DFT results

Q: What does r2SCAN+rVV10 give for monoclinic Cs<sub>2</sub>NpO<sub>2</sub>S<sub>2</sub> (space group No. 12)?
A: The volume is 27 Å³ per atom.

Task: estimate the r²SCAN result for LaMoO4F (space group C2/m).
Answer: volume 19 Å³ per atom

Task: estimate the r²SCAN result for tetragonal Ca<sub>2</sub>Ni<sub>4</sub>AsP<sub>3</sub> (space group No. 115).
Answer: volume 15 Å³ per atom

Q: What does r2SCAN+U+rVV10 give for monoclinic C<sub>10</sub>H<sub>12</sub>Cl<sub>6</sub>FeO<sub>8</sub>Ru<sub>2</sub> (space group No. 14)?
A: The volume is 14 Å³ per atom.

Q: What does r²SCAN give for monoclinic FeCr<sub>2</sub>SeS<sub>3</sub> (space group No. 8)?
A: The volume is 18 Å³ per atom.

Q: What does r²SCAN give for NiIr2Cu (space group P4mm)?
A: The volume is 13 Å³ per atom.

Task: estimate the r²SCAN result for tetragonal TiMnNi₂Ir₂Al₂ (space group P-4m2, no. 115).
Answer: volume 13 Å³ per atom

Q: What does r²SCAN give for Sc4Mo2In3C3 (space group C2/c)?
A: The volume is 17 Å³ per atom.

Task: estimate the r²SCAN result for monoclinic Lu<sub>2</sub>MoO<sub>6</sub> (space group No. 15).
Answer: volume 12 Å³ per atom

Q: What does r²SCAN give for trigonal AgMnPuO<sub>6</sub> (space group No. 163)?
A: The volume is 13 Å³ per atom.

Q: What does r²SCAN give for orthorhombic YbPtAl (space group No. 62)?
A: The volume is 19 Å³ per atom.

Task: estimate the r²SCAN result for hexagonal Hf<sub>6</sub>PtAs<sub>2</sub> (space group No. 189).
Answer: volume 19 Å³ per atom

Task: estimate the r2SCAN+rVV10 result for Sr5PbS6 (space group C2/m).
Answer: volume 27 Å³ per atom

Q: What does r2SCAN+rVV10 give for monoclinic Ba<sub>6</sub>AuP<sub>3</sub> (space group No. 11)?
A: The volume is 39 Å³ per atom.

Task: estimate the r²SCAN result for orthorhombic Rb<sub>2</sub>H(BH<sub>4</sub>) (space group No. 44).
Answer: volume 16 Å³ per atom

Q: What does r²SCAN give for monoclinic SrAg<sub>2</sub>SiF<sub>8</sub> (space group No. 10)?
A: The volume is 14 Å³ per atom.

Task: estimate the r²SCAN result for orthorhombic FeCo<sub>5</sub>Pt<sub>12</sub> (space group No. 65).
Answer: volume 14 Å³ per atom

Task: estimate the r²SCAN result for trigonal K<sub>3</sub>NaTe<sub>2</sub>O<sub>8</sub> (space group No. 164).
Answer: volume 17 Å³ per atom

Q: What does r²SCAN give for orthorhombic Ca7 N2 Pb1 Tl2 (space group No. 65)?
A: The volume is 24 Å³ per atom.

Q: What does r²SCAN give for tetragonal CoS (space group No. 83)?
A: The volume is 23 Å³ per atom.
Experimentally, CoS (P63/mmc) has a volume of 12.66 Å³/atom (diffraction).

Q: What does r²SCAN give for Sr2Pd6As5 (space group I4/mmm)?
A: The volume is 19 Å³ per atom.

Task: estimate the r²SCAN result for MnNi5 (space group P-62m).
Answer: volume 11 Å³ per atom

Task: estimate the r²SCAN result for La5Mg2Ru3 (space group I213).
Answer: volume 26 Å³ per atom

Q: What does r2SCAN+rVV10 give for Sr10Bi4O3 (space group I4/mmm)?
A: The volume is 29 Å³ per atom.